DFT results

With DFT-r2SCAN, we obtain for ZrGa (space group Cmcm) a V/N of 19.2 A^3/atom. As measured, ZrGa (I41/amd) has a volume of 19.20 Å³/atom (diffraction).
Calculations on hexagonal Pt3Sc5 (space group P6_3/mcm) with DFT-r2SCAN yield a small-sphere absorption in water over the 400–700 nm range of 20 μm²/μm³ and a small-sphere absorption in water over the 700–1350 nm range of 4.7 μm²/μm³.